1. Pb2MoWO8 (I-4), neutral H interstitial, 24-atom cell: HSE06@PBE (remark: doubtful) calculated largest eigenvalue gap in the neighborhood of the Fermi level 1.882 eV
2. K₃BaSe₂Cl (P4/mmm), Cl-site I, on 1 of 4 sublattice sites: PBEsol calculated largest eigenvalue gap in the neighborhood of the Fermi level 1.036 eV, calculated highest occupied to lowest unoccupied eigenvalue gap 1.036 eV
3. lanthanum copper oxytelluride (P4/nmm), Te-site As, on 1 of 8 sublattice sites: PBEsol calculated largest eigenvalue gap in the neighborhood of the Fermi level 0.997 eV, calculated highest occupied to lowest unoccupied eigenvalue gap 0.000 eV; vs lab value: undoped LaCuOTe (ZrCuSiAs type, P4/nmm): band gap = 2.3 eV (direct)
4. Sc2InGaO6 (R3), Cd substituting for In, 1 in 4: PBEsol calculated largest eigenvalue gap in the neighborhood of the Fermi level 3.098 eV, calculated highest occupied to lowest unoccupied eigenvalue gap 0.000 eV
5. Al6PAs2Sb3 (Pm): PBE calculated largest eigenvalue gap in the neighborhood of the Fermi level 0.605 eV, calculated highest occupied to lowest unoccupied eigenvalue gap 0.605 eV
6. half-Heusler zirconium nickel tin: RPBE calculated largest eigenvalue gap in the neighborhood of the Fermi level 0.541 eV, calculated highest occupied to lowest unoccupied eigenvalue gap 0.541 eV; vs lab value: band gap = 0.66 eV (half-Heusler, single crystal, ARPES)
7. ZnCdIn₄O₈ (I4̄m2): PBEsol calculated largest eigenvalue gap in the neighborhood of the Fermi level 1.059 eV, calculated highest occupied to lowest unoccupied eigenvalue gap 1.059 eV
8. AlInN₂ (P3m1), N-site S (site 2 of 6), on 1 of 24 sublattice sites: PBE+D3(BJ) calculated largest eigenvalue gap in the neighborhood of the Fermi level 0.820 eV, calculated highest occupied to lowest unoccupied eigenvalue gap 0.000 eV; vs lab value: Al0.5In0.5N (alloy, wurtzite, P63mc): optical gap = 2.56 eV (film, sputtered on sapphire, degenerate n-type 10^20-10^21 cm-3, Burstein-Moss shifted)
9. MgY₂Te₄ (P6̄m2), neutral Y antisite on the Mg site, 28 atoms/cell: PBE0 calculated largest eigenvalue gap in the neighborhood of the Fermi level 1.388 eV, calculated highest occupied to lowest unoccupied eigenvalue gap 0.921 eV, highest spin magnetic moment among all atomic sites 0.210 μ_B
10. SnSi₅C₆ (P3m1), neutral Si vacancy defect (site 5 of 5), 36 atoms/cell: r²SCAN0 (remark: doubtful: the moment doesn't fit the electron count, so bands are partly filled on this k-mesh) calculated largest eigenvalue gap in the neighborhood of the Fermi level 0.488 eV, calculated highest occupied to lowest unoccupied eigenvalue gap 0.000 eV, cell spin magnetic moment 1.5 μ_B, highest spin magnetic moment among all atomic sites 0.411 μ_B
11. beta-silicon nitride (P6₃/m): HSE06 calculated largest eigenvalue gap in the neighborhood of the Fermi level 5.724 eV, calculated highest occupied to lowest unoccupied eigenvalue gap 5.724 eV; vs lab value: Si3N4 (amorphous): band gap = 5.0 eV (stoichiometric)
12. Li2GeO3 (Cmc21): PBE calculated largest eigenvalue gap in the neighborhood of the Fermi level 3.613 eV, calculated highest occupied to lowest unoccupied eigenvalue gap 3.613 eV; vs lab value: optical gap = 6.0 eV